DFT results

* In3Al2BP6 in P3m1, under an applied pressure of 6 GPa: GFN1-xTB (tight binding) volume 20.9 Å³ per atom
* MoV3S4Se4 in P3m1: r2SCAN+rVV10 (remark: doubtful) volume 19.3 Å³ per atom
* Cu2HgSnS4 in Aem2: DFT-PBEsol volume 21.1 Å³ per atom
* In2Ga2Al3Sb7 in R3m: WC volume 30.5 Å³ per atom
* Nb6AlGaC2 in Amm2, (010)-plane biaxial strain: +2%: DFT-PBEsol volume 14.9 Å³ per atom
* C17H15NO4 in P1, under an applied pressure of 4.5 GPa: r2SCAN+D3(BJ) volume 7.8 Å³ per atom [observed: C17H15NO4 (P1) at ambient pressure: volume = 10.02 Å³/atom (293 K, diffraction)]
* MgCdZnSe3 in P63mc: PBEsol+U volume 25.4 Å³ per atom
* Mg5ZnSe3Te3 in P3m1, (11-20)-plane biaxial strain: +0.75%: DFT-PBEsol volume 29.0 Å³ per atom
* AuPb in P6_3/mmc: DFT-PBEsol volume 24.8 Å³ per atom
* 27H-silicon carbide, (0001)-plane biaxial strain: -0.5%: MACE-MPA-0 (machine-learned potential) volume 10.5 Å³ per atom [observed: unstrained SiC (27-layer polytype, R3m): volume = 10.34 Å³/atom (diffraction)]
* In3AlSb4 in R-3m: DFT-PBEsol volume 26.4 Å³ per atom
* NiAs-type beryllium telluride, under an applied pressure of 5 GPa: SCAN volume 17.9 Å³ per atom
* YScGa6 in P4/mmm: DFT (r2SCAN) volume 18.0 Å³ per atom
* NaScAs2O7 in C2: hybrid DFT (HSE06) volume 13.2 Å³ per atom
* Ni2PtAl3 in Cmmm: DFT (r2SCAN) volume 12.7 Å³ per atom
* C17H22B10 in P-1, under an applied pressure of 1 GPa: r2SCAN+D3(BJ) volume 8.4 Å³ per atom [observed: C17H22B10 (P-1) at ambient pressure: volume = 9.63 Å³/atom (293 K, diffraction)]